First-principles data

r2SCAN meta-GGA run on tetragonal BeNaP (P4/nmm), (101)-oriented surface, 13.0 Å film finished: IP = 4.55 eV
LAK run on SiSn (P4322), (001) surface, 8.9 Å film, hydrogen-capped finished: IP = 5.14 eV
HSE06 hybrid DFT run on Cs2OsCl5Br (I4mm), (100) surface, 7.3 Å film finished: IP = 6.18 eV
r2SCAN meta-GGA run on orthorhombic Ag2GeS2Te (Imm2), (010)-oriented surface, 5.9 Å film finished: IP = 5.17 eV
PBEsol+D3 run on rhombohedral cesium hexafluoroaurate(V) (R-3m), (11-20)-oriented surface, 8.1 Å film finished: IP = 8.57 eV
rVV10 run on RhPoAt (C2/m), sheet, 1 layer finished: IP = 4.83 eV
vdW-DF2 run on orthorhombic Cu2GeSSe2 (Cmc2_1), (100)-oriented surface, 11.5 Å film finished: IP = 5.16 eV
r²SCAN+rVV10 run on Mg2AgInSe4 (Cm), (010) surface, 8.5 Å film finished: IP = 5.79 eV
DFT-LDA run on SrOsO3 (C2/m), (001) surface, 4.1 Å film finished: IP = 4.02 eV
rVV10 run on trigonal copper monoiodide (P-3m1), two-dimensional structure, 2 layers finished: IP = 4.92 eV [measured: CuI (F-43m): ionisation energy 5.2 eV]
HSE06 hybrid DFT run on Li2TeI6, sheet finished: IP = 6.89 eV
HISS run on orthorhombic Ag2CaSe4Si (I222), (100)-oriented surface, 7.0 Å film finished: IP = 6.42 eV
N12-SX run on alpha-cristobalite silicon(IV) oxide (P4_12_12), (001)-oriented surface, 10.6 Å film finished: IP = 9.22 eV [measured: SiO2 (amorphous): ionisation energy 9.4 eV]
vdW-DF2 run on orthorhombic Hg3SeTe2 (Imm2), (010)-oriented surface, 13.6 Å film finished: IP = 5.18 eV
r2SCAN meta-GGA run on monoclinic Br5Ca4P (C2/m), (010)-oriented surface, 4.2 Å film finished: IP = 4.84 eV
HSE06 hybrid DFT run on trigonal F6Mg2Sr (P-31m), (10-11)-oriented surface, 13.6 Å film finished: IP = 9.62 eV
HISS run on monoclinic AsPSr2Zn (P2_1/m), (100)-oriented surface, 21.1 Å film finished: IP = 3.55 eV
WC run on rhombohedral BeK4P2 (R-3m), (11-20)-oriented surface, 8.3 Å film finished: IP = 2.65 eV
BEEF-vdW run on rhombohedral BiLuO3 (R3c), (11-20)-oriented surface, 5.9 Å film finished: IP = 5.44 eV
HSE06+D3(BJ) run on ZrV2SnSe8 (C2), sheet, 2 layers finished: IP = 6.04 eV
GGA-PBEsol run on CuGeO3, neutral Ge vacancy in a sheet, 30-atom cell (remark: not the ground state; doubtful) finished: IP = 6.51 eV
HSE06 hybrid DFT run on ceria (ceric oxide) (Fm-3m), (111)-oriented surface, 9.3 Å film finished: IP = 7.22 eV [measured: CeO2 (Fm-3m): ionisation energy 7.55 eV (film, (111) face, photoelectron spectroscopy)]
HISS+SOC run on tetragonal Cl4Cs2O2Ru (I4/mmm), (100)-oriented surface, 3.6 Å film finished: IP = 8.23 eV
GGA-PBEsol run on monoclinic CdCsInP2 (C2/m), (100)-oriented surface, 20.5 Å film finished: IP = 3.70 eV
BEEF-vdW run on ILaTl, two-dimensional structure finished: IP = 4.35 eV
GGA-PBEsol run on rhombohedral Ge4Se2SnTe3 (R3m), (11-20)-oriented surface, 4.1 Å film finished: IP = 4.55 eV
SCAN run on orthorhombic potassium sulfhydrate (Cmcm), (100)-oriented surface, 9.3 Å film finished: IP = 4.81 eV
r2SCAN meta-GGA run on CaIr2O6 (P-31m), (10-11) surface, 9.9 Å film (remark: doubtful) finished: IP = 5.42 eV
HSE12 run on rhombohedral silicon monophosphide (R3m), two-dimensional structure, 4 layers (remark: doubtful) finished: IP = 5.79 eV
optPBE-vdW run on trigonal O6SnTi2 (P-31m), (10-11)-oriented surface, 12.4 Å film finished: IP = 7.55 eV
DFT-LDA run on AgAlS2 (Pna21), (010) surface, 3.9 Å film finished: IP = 6.48 eV
SCAN+rVV10 run on RuBiSb (P21/c), (010) surface, 6.8 Å film finished: IP = 4.69 eV